DFT results

Task: estimate the PBE+D3(BJ) result for a two-dimensional crystal of ordered AlSe0.5S0.5 (two layers, parallel, Se over S).
Answer: calculated lowest direct band-gap energy E_dir 2.491 eV

Task: estimate the LDA result for a sheet of TaSe2 (two layers, parallel, Se over Se).
Answer: E_vac − E_F 5.7 eV

Q: What does PBE+D3(BJ) give for a two-dimensional crystal of ordered AlTe0.5Se0.5 (two layers, turned 180°, Se over Te)?
A: The bilayer binding energy is 0.185 J/m².

Q: What does r2SCAN+rVV10 give for a two-dimensional crystal of CdCl2 (two layers, turned 180°, Cl over a deeper Cl)?
A: The calculated band gap is 4.4 eV.

Q: What does LDA (VWN) give for a sheet of InTe (two layers, turned 180°, Te over In) (remark: doubtful: it includes the strain energy of another functional's geometry)?
A: The bilayer binding energy is 0.173 J/m².

Task: estimate the PBE result for orthorhombic BiAl2Ti4Sb in Pmm2, #25 (2 + 2 superlattice).
Answer: enthalpy of formation -0.2 eV per atom

Task: estimate the PBE result for alpha-Zr in P63/mmc.
Answer: out-of-plane (c-axis) ρλ product 10.39 10⁻¹⁶ Ω m²

Q: What does PBE+D3(BJ) give for a two-dimensional crystal of ordered Zr0.5Ti0.5Br (two layers, parallel, Br over Br)?
A: The calculated band gap is 0.0 eV.

Q: What does LDA give for trigonal WTaCN in P3m1, #156 (4 + 4 superlattice)?
A: The ρ_calc is 12.97 g/cm^3, the mean NN distance is 1.980 angstrom, the unit cell dimension a is 3.110 angstrom, the lattice parameter c is 23.89 angstrom, the average distance from N to its 4 nearest neighbors is 2.040 angstrom and the average distance from C to its 4 nearest neighbors is 2.037 angstrom.

Q: What does HSEsol give for double perovskite WMnBa2O6?
A: The maximum local spin moment is 4.529 Bohr magnetons.
In the lab, it shows an ordered moment of 4.5 μB (cubic double perovskite, for Mn, 2 K, neutron powder diffraction).

Q: What does PBE+D3(BJ) give for trigonal InGaPBi in P3m1, #156?
A: The mean density of states in a window of roughly ±0.4 eV centred on E_F is 0.309 states/eV per atom.

Task: estimate the HSE06@PBE result for a two-dimensional crystal of BiSbSTe2 (two layers, turned 180°, Te over Sb).
Answer: calculated band gap 0.9 eV